DFT results

MACE-MPA-0 (machine-learned potential) gives LaMn2Ni3 in P6/mmm a formation energy of -0.17 eV/atom. GGA-PBEsol predicts that Ge2BiSbTe5 in P1, triclinic (P1 order with 56% unlike pairs) has a formation energy of -0.08 eV/atom. MACE-MPA-0 (machine-learned potential) gives ordered Cd2Sn0.5Si0.5O4 in F-43m, cubic a formation energy of -1.61 eV/atom. r²SCAN predicts that KFeZr2O6 in Amm2, orthorhombic (remark: not the ground state; doubtful: it includes the strain energy of another functional's geometry) has a formation energy of -2.68 eV/atom. GGA-PBEsol gives Sr3Mg3N4 in P2/m, monoclinic (remark: doubtful: it includes the strain energy of another functional's geometry) a formation energy of -0.63 eV/atom. GGA-PBEsol gives Li2ZnTiH8 in P-1, triclinic a formation energy of -0.21 eV/atom. GGA-PBEsol predicts that In3Cu5O4 in Pm, monoclinic has a formation energy of -0.45 eV/atom. PET-MAD-S 1.6 (machine-learned potential) gives Sn2CGe in R3m a formation energy of 0.61 eV/atom. GGA-PBEsol gives ordered Ta0.75Nb0.25C in Cmmm, orthorhombic a formation energy of -0.67 eV/atom. SevenNet-0 (machine-learned potential) predicts that PbSc2HfO6 in P4/mmm, tetragonal has a formation energy of -2.54 eV/atom. r2SCAN+D3(BJ) predicts that CdAl2SnO6 in P-3m1, trigonal has a formation energy of -2.30 eV/atom. Experiment gives CuTe (Pmmn) a formation enthalpy of -23.5 kJ/mol (give or take 0.016, at 298 K, from the electromotive force of cells). r2SCAN+D3(BJ) gives CuTe in P6_3/mmc, hexagonal a formation energy of 0.01 eV/atom. DFT-LDA gives α-Na2MgPb (remark: doubtful: it includes the strain energy of another functional's geometry) a formation energy of -0.18 eV/atom. rev-vdW-DF2 predicts that SnPbSeTe in Pm, monoclinic has a formation energy of -0.42 eV/atom. In the lab, WN (phase not stated) shows a formation enthalpy of -0.124 eV/atom. revPBE predicts that WN in C2/m (remark: doubtful: it includes the strain energy of another functional's geometry) has a formation energy of 0.05 eV/atom. DFT-LDA predicts that IrPt3Si4 in Pm has a formation energy of -0.77 eV/atom. PET-OMat-S (machine-learned potential) predicts that cubic perovskite KSnI3 has a formation energy of -0.96 eV/atom. DFT-LDA gives RuCo3Cu2 in Pmmm, orthorhombic (remark: doubtful: it includes the strain energy of another functional's geometry) a formation energy of 0.24 eV/atom. DFT-LDA predicts that Sc2BiFeO6 in Cm, monoclinic (remark: doubtful: it includes the strain energy of another functional's geometry) has a formation energy of -2.48 eV/atom. DFT-LDA predicts that PbGeO2 in Cmc2_1, orthorhombic (remark: doubtful: it includes the strain energy of another functional's geometry) has a formation energy of -1.28 eV/atom. PBE+D4 predicts that In2NP in Pmc2_1, orthorhombic has a formation energy of -0.03 eV/atom. rSCAN gives TiSiC2 in R3m a formation energy of -0.22 eV/atom. GGA-PBE gives VRuO3 in R32, rhombohedral (remark: doubtful: it includes the strain energy of another functional's geometry) a formation energy of -1.56 eV/atom. r2SCAN+rVV10 gives SnSi2Ge3 in Cc, monoclinic (remark: doubtful: it includes the strain energy of another functional's geometry) a formation energy of 0.04 eV/atom.